Computed values

Task: estimate the HSE06 result for NaP2N3H2 (P31m).
Answer: calculated direct band gap 5.86 eV, mass density 1.96 g cm⁻³ and formation energy with respect to competing phases 46 meV/atom

Task: estimate the HSE06 result for BiIrS (P213).
Answer: calculated direct band gap 1.77 eV

Task: estimate the r2SCAN+rVV10 result for RbPdAuCl4 (P21/m).
Answer: calculated direct band gap 1.75 eV

Task: estimate the HSE06 result for SrPbO2 (Cc).
Answer: calculated direct band gap 2.39 eV

Q: What does HSE06 give for CsBaLaWO₆ (F-43m)?
A: The calculated direct band gap is 3.95 eV.

Q: What does HSE06 give for CsH₃F₄ (R3c)?
A: The calculated direct band gap is 9.61 eV.

Task: estimate the HSE06 result for Ba₃P₁₄ (P-1).
Answer: calculated direct band gap 2.55 eV

Q: What does HSE06 give for AgCd₂AlTe₄ (I-42m)?
A: The calculated direct band gap is 1.76 eV, the mass density is 5.43 g cm⁻³ and the formation energy with respect to competing phases is 0 meV/atom.

Q: What does HSE06 give for double perovskite Ba₂MgTeO₆?
A: The calculated direct band gap is 4.11 eV, the mass density is 6.48 g cm⁻³ and the formation energy with respect to competing phases is -70 meV/atom.

Task: estimate the HSE06 result for AuScO₂ (P6₃/mmc).
Answer: calculated direct band gap 2.97 eV

Task: estimate the r2SCAN+U result for MnPuF₆ (Cmcm).
Answer: calculated direct band gap 1.06 eV

Task: estimate the r2SCANh result for LiGaS2 (Pna21).
Answer: calculated direct band gap 4.32 eV, mass density 2.92 g cm⁻³ and formation energy with respect to competing phases -105 meV/atom
In experiments on it, the band gap is 3.93 eV (300 K, optical absorption) and the density is 2.94 g/cm³ (calculated X-ray density).